## Sr2CrNbO6 (C2/m)
r2SCAN+U results
one-dimensional r.m.s. amplitude of vibration of strontium atoms at 298 K: 0.083 Å
one-dimensional r.m.s. amplitude of vibration of chromium atoms at 298 K: 0.052 Å
one-dimensional r.m.s. amplitude of vibration of niobium atoms at 298 K: 0.053 Å
one-dimensional r.m.s. amplitude of vibration of oxygen atoms at 298 K: 0.089 Å

## Bi3Ga5O12 (Ia-3d, #230)
r2SCAN meta-GGA results
band center of the strongest IR absorption: 332 cm⁻¹
intensity of the strongest infrared line: 3168 km/mol
sum of IR intensities: 17303 km/mol
highest LO frequency of the IR-active modes: 671 cm⁻¹

## Ca2Zr7O16 (R-3, #148)
r2SCAN meta-GGA results
a-axis CTE at 300 K: 8.0 ppm/°C
axial thermal expansivity (1/b)(db/dT) at 300 K: 8.0 ppm/°C
αc(300 K): 8.4 ppm/°C

## Tl3BiCl6 (P42/m)
r2SCAN+rVV10 results
remark: has imaginary modes
most negative vibrational frequency of the lattice: -19 cm⁻¹
highest phonon frequency ω_max: 265 cm⁻¹

## Sc6Al2O (Fm-3m, #225)
r2SCAN meta-GGA results
mean coefficient of linear thermal expansion at 1000 K: 12.4 ppm/°C
mean coefficient of linear thermal expansion at 1300 K: 12.5 ppm/°C

## bismuth vanadium tetraoxide (Cmcm, #63)
r2SCAN meta-GGA results
remark: has imaginary modes; without LO-TO splitting
highest optical phonon frequency at Γ: 911 cm⁻¹
observed: BiVO4 (C2/c): highest zone-centre phonon = 831 cm⁻¹ (295 K, Raman scattering)

## CrVAsO6 (P42nm)
r2SCAN+U results
highest phonon frequency ω_max: 810 cm⁻¹
⟨ωph⟩: 442 cm⁻¹
equivalent Debye temperature for the first phonon frequency moment: 848 K
largest phonon DOS gap: 8 cm⁻¹
energy of zero-point lattice vibrations: 82.2 meV atom⁻¹
heat capacity per unit mass at constant volume and 298 K: 0.563 J/(g K)

## Cd2Ge2AsP3 (C2, #5)
r2SCAN meta-GGA results
remark: signs depend on the cell's orientation
ionic contribution to the Pockels coefficient r61: -0.40 pm/V
ionic contribution to the Pockels coefficient r43: 0.47 pm/V
ionic contribution to the Pockels coefficient r12: -0.41 pm/V
ionic contribution to the Pockels coefficient r32: 0.42 pm/V
ionic contribution to the Pockels coefficient r41: 0.14 pm/V
ionic contribution to the Pockels coefficient r52: 0.25 pm/V

## SrCaNi2In4 (Amm2, #38)
r2SCAN meta-GGA results
Drude plasma frequency in the a direction: 4.9 eV
plasma frequency along the b axis: 4.2 eV
ωp (E ∥ c): 3.3 eV

## β-moly disilicide
r2SCAN meta-GGA results
one-dimensional r.m.s. amplitude of vibration of molybdenum atoms at 0 K: 0.029 Å
one-dimensional r.m.s. amplitude of vibration of silicon atoms at 0 K: 0.045 Å

## ordered GaAs0.875P0.125 (F-43m, #216)
r2SCAN meta-GGA results
highest LO frequency of the IR-active modes: 344 cm⁻¹

## RbNb2PS10 (Pc, #7)
r2SCAN meta-GGA results
mean onsite force constant of the rubidium atoms: 14 N/m
mean onsite force constant of the niobium atoms: 375 N/m
mean onsite force constant of the phosphorus atoms: 387 N/m
mean onsite force constant of the sulfur atoms: 173 N/m

## NaPr2(SO4)2F3 (C2/c)
r2SCAN meta-GGA results
electronic contribution to the dielectric constant: 2.76
ε_ion: 6.51
refr. index: 1.66
birefringence δ: 0.035
below-gap reflectance: 0.062
electronic part of the polarisability (αel): 17.8 Å³ per formula unit

## Bi6WO12 (R-3)
r2SCAN+rVV10 results
formation enthalpy: -1.59 eV atom⁻¹

## ordered AuSe0.5S0.5 (Cm, #8)
r2SCAN+rVV10 results
average volume per atom: 22.5 Å^3/atom

## Zr2CN (P4/mmm, #123)
r2SCAN meta-GGA results
maximum phonon energy: 82 meV

## Cu2MgCr4S8 (R-3m), at 300 K
r2SCAN meta-GGA results
lattice thermal conductivity along the a axis within a single 100 nm grain: 2.1 W/(m K)
grain-interior phonon thermal conductivity parallel to b at 100 nm grain size: 2.1 W/(m K)
c-axis κph within one 100 nm crystallite: 1.9 W/(m K)

## lepidocrocite (iron(III) oxyhydroxide) (Cmc21, #36), absolute temperature 600 K
r2SCAN+U+rVV10 results
κL,a: 11 W/(m K)
κ_lat (b axis): 3.1 W/(m K)
lattice thermal conductivity along the c axis: 11 W/(m K)

## Sr3B6O11F2 (P21, #4)
r2SCAN meta-GGA results
average volume per atom: 11.0 Å^3/atom
observed: volume = 11.08 Å³/atom (293 K, diffraction)

## strontium lutetium oxide (Cmcm, #63)
r2SCAN meta-GGA results
one-dimensional r.m.s. amplitude of vibration of strontium atoms at 298 K: 0.078 Å
one-dimensional r.m.s. amplitude of vibration of lutetium atoms at 298 K: 0.065 Å
one-dimensional r.m.s. amplitude of vibration of oxygen atoms at 298 K: 0.077 Å

## CaNbO3 (Pnma, #62)
r2SCAN meta-GGA results
average phonon frequency of the Ca atoms: 181 cm⁻¹
average phonon frequency of the Nb atoms: 245 cm⁻¹
average phonon frequency of the O atoms: 396 cm⁻¹

## PdSe2Br6 (P-1)
r2SCAN+rVV10 results
average phonon frequency of the Pd atoms: 147 cm⁻¹
average phonon frequency of the Se atoms: 167 cm⁻¹
average phonon frequency of the Br atoms: 100 cm⁻¹

## LiMg(NH3)2(BH4)3 (P63/m, #176), holes
HSE06 with spin–orbit coupling results
remark: The holes are so heavy that they may hop rather than move in bands, which the calculation assumes
maximum power factor divided by relaxation time at 300 K: 10 ×10¹⁰ W/(m K² s)
maximum power factor divided by relaxation time at 600 K: 13 ×10¹⁰ W/(m K² s)
maximum power factor divided by relaxation time at 900 K: 15 ×10¹⁰ W/(m K² s)

## barium metavanadate (C222, #21), holes
r2SCAN with spin–orbit coupling results
S (900 K, doping 1e+18 cm⁻³): 765 μV K⁻¹
S (900 K, doping 1e+19 cm⁻³): 567 μV K⁻¹
S (900 K, doping 1e+20 cm⁻³): 369 μV K⁻¹
S (900 K, doping 1e+21 cm⁻³): 172 μV K⁻¹